Compound	Space group	Case	experiment	Method	Remark	Theoretical smallest direct gap [eV]
MgCdIn4O8	F-43m, #216	-	-	HSE06@PBE	-	2.983
SnSiSSe3	P3m1	-	-	r²SCAN+rVV10	-	0.820
R8 Si	R-3, #148	-	Si (diamond structure, Fd-3m): smallest direct gap = 3.35 eV (at Gamma point)	GFN1-xTB (tight binding)	doubtful: the gap is so narrow that the bands may be crossed or inverted	0.600
BaMg2Bi2	P-3m1	+2.4% uniaxial strain along [0001]	-	revPBE+D3(BJ)	-	0.436
Ge2ZrSnO6	R3m	+2% biaxial strain in the (10-10) plane, other dimensions held	-	B3LYP	-	4.186
KAgBr2	P-3m1, #164	biaxially strained by -1.5% in the (0001) plane	-	DFT (PBE)	-	2.385
anticotunnite Cs2Se	-	relaxed from Pnma	-	HSE06@PBE	-	2.764
HfTiO4	Cmmm	-	-	DFT (PBE)	-	2.156
GeBi2Te4	-	nanosheet, biaxial strain ε∥ = +3%	-	DFT (r2SCAN)	-	0.511
NiAs-type MgTe	-	biaxially strained by -2% in the (10-10) plane	unstrained MgTe (zincblende, F-43m): band gap = 3.4 eV (direct, low temperature)	GW (G0W0@PBE)	-	2.958
SnPb2SeTe2	P3m1, #156	-	-	hybrid DFT (HSE06)	-	0.695
Pb3Se2Te	C2/m, #12	-	-	HSE06@PBE	-	0.510
InGa2P3	P3m1, #156	biaxially strained by -1.2% in the (11-20) plane	-	DFT (PBE)	-	0.831
BiSb3SeTe5	-	nanosheet	-	HSEsol	-	1.210
ordered GeSe0.25Te0.75	C2/m, #12	pressurized to 2 GPa	-	HSE06@PBE	-	0.415
Sc2Ge2Te5	P-3m1, #164	pressurized to 4 GPa	-	PBEsol0	-	1.414
Cs2Pb2Cl3I3	P-4m2, #115	pressurized to 6 GPa	-	r²SCAN+rVV10	-	1.339
GaTe	P63mc, #186	-	GaTe (P63/mmc): smallest direct gap = 1.45 eV (film, optical transmission)	GLLB-SC	-	0.810
ordered GaSe0.5S0.5	P-6m2, #187	-	-	DFT (r2SCAN)	-	1.562
MoS2	-	sheet	-	DFT (PBE)	-	1.676
InAlPAs	Pmm2, #25	biaxially strained by -1.5% in the (001) plane	-	GLLB-SC	-	2.128
cubic SrZrO3	Pm-3m	-	-	GW (G0W0@PBEsol)	-	5.370
CuInSe2	P-4m2	at 1.5 GPa	CuInSe2 (I-42d) at ambient pressure: band gap = 1.04 eV (298 K)	HSEsol	-	0.649
BaPbSn2O6	P4/mmm, #123	-	-	TPSS	-	2.144
CdSnO2	P4mm, #99	keeping the PbSnO2 lattice	-	HSE06@PBE	-	1.526
zinc blende Si0.5Ge0.5	-	(001) biaxial strain, ε∥ = +1.5%, ε⊥ = 0	-	DFT (PBEsol)	-	1.174
Se3Cl2	P21/c, #14	under uniaxial strain of +1.2% in the [100] direction	-	PBEsol+D3(BJ)	-	1.562
Cs2HfI6	Fm-3m, #225	biaxially strained by +2% in the (110) plane	-	RPBE	-	2.422
GeSi5N8	I-4	-	-	DFT (PBEsol)	-	3.595
YNbO4	P2/c, #13	-	YNbO4 (monoclinic fergusonite, C2/c): band gap = 4.55 eV (powder, UV-vis diffuse reflectance)	DFT (PBEsol)	-	3.733
Li3As	P63/mmc, #194	-	-	HSE06@PBE	-	2.563
hexagonal LiO	P63/mmc, #194	under uniaxial strain of +1.6% in the [11-20] direction	unstrained LiO (P63/mmc): optical gap = 3.0 eV (powder, 295 K, UV/Vis diffuse reflectance)	HSE06@PBE	-	4.240